Simulation summary

When ZnAl2O4 spinel (Fd-3m) (+0.5% uniaxial strain along [110]) is calculated with rigid-ion Morse (force field), the volume is 9.3 Å³ per atom. In the lab, unstrained ZnAl2O4 (Fd-3m) shows a volume of 9.44 Å³/atom (diffraction). We ran ωB97X on Ca3Y3As2PS3 (Cm) and found that its calculated band gap is 5.29 eV.